Computed values

NaO2Tb (I4_1/amd), -1% equibiaxial strain in (001) by HISS -> calculated electronic band gap 5.77 eV
Ge2SiSn3 (P3m1) by DFT-PBEsol -> DOS near EF (about ±0.2 eV) 0.025 states/eV per atom, modulus of rigidity (Hill average) 33.43 GPa, polycrystalline Young's modulus (Hill) 83.52 GPa, elastic stiffness coefficient c11 105.2 GPa, elastic stiffness coefficient c12 33.53 GPa, elastic stiffness coefficient c13 27.79 GPa
CaSe5Ti2 (C2) by MACE-MPA-0 (machine-learned potential) (remark: doubtful: it relaxed to a cell whose proportions differ from the given one's by over 8%; without LO-TO splitting) -> ω_max(Γ) 302 cm⁻¹
F6HgNa3 (R3), at a pressure of 8 GPa by HSE12s (remark: doubtful: a missing or small moment may come from starting with too little spin, or none) -> calculated electronic band gap 0.00 eV
orthorhombic CuO2Sr, at a pressure of 7.5 GPa by PBEsol+DMFT -> maximum long-time d-shell magnetic moment in the paramagnetic phase 0.785 μB, maximum instantaneous local moment of a d shell 0.918 μB
tantalum diarsenide (C2/m) by DFT-PBEsol -> modulus of rigidity (Hill average) 104.0 GPa, polycrystalline Young's modulus (Hill) 252.5 GPa, Poisson's ratio (Voigt–Reuss–Hill average) 0.214, isotropic aggregate VP 5.254 km/s, vt (polycrystal) 3.171 km/s, θD from elastic constants 400.5 K
indium monotelluride (R-3m) by PBE0 -> calculated lowest direct band-gap energy E_dir 1.414 eV; vs experiment: InTe (I4/mcm): band gap 0.22 eV (polycrystal, optical absorption)
TlSbTeO6 (P312), +2% biaxial strain in the (0001) plane by DFT-r2SCAN -> ε(0) 10.4